DFT results

With PBEsol, we obtain for In4LiI5 (R-3m, No. 166) a computed lowest direct bandgap of 1.052 eV.
Calculations on GaS (R-3m, No. 166) (under +2.25% shear between [1-100] and [0001]) with N12-SX yield a computed lowest direct bandgap of 2.770 eV. Experimentally, GaS (3-layer polytype, R-3m) has a band gap of 2.55 eV (film, room-temperature photoluminescence).
With HSE06, we obtain for Ba2HfS2Te2 (I4/mmm, No. 139) a computed lowest direct bandgap of 0.837 eV.
Calculations on CaSnTe2 (P4/mmm) (-3% biaxial strain in the (001) plane) with revTPSS (remark: doubtful: the gap is so narrow that the bands may be crossed or inverted) yield a computed lowest direct bandgap of 0.061 eV.
With LDA, we obtain for ordered In0.5Al0.25Ga0.25Te (P1, No. 1) (remark: doubtful: the gap is so narrow that the bands may be crossed or inverted) a computed lowest direct bandgap of 0.214 eV.
Calculations on Cs2Na2SeTe (P4mm) with LDA yield a computed lowest direct bandgap of 2.083 eV.
Calculations on ordered TiPtGe0.5Si0.5 (R3m, No. 160) (-3% biaxial strain parallel to (0001), zero out-of-plane strain) with HSE06 yield a computed lowest direct bandgap of 2.102 eV.
With PBE0, we obtain for 3R-MoS2 (R3m, No. 160) (under uniaxial strain of +2% in the [1-100] direction, other dimensions fixed) a computed lowest direct bandgap of 2.877 eV.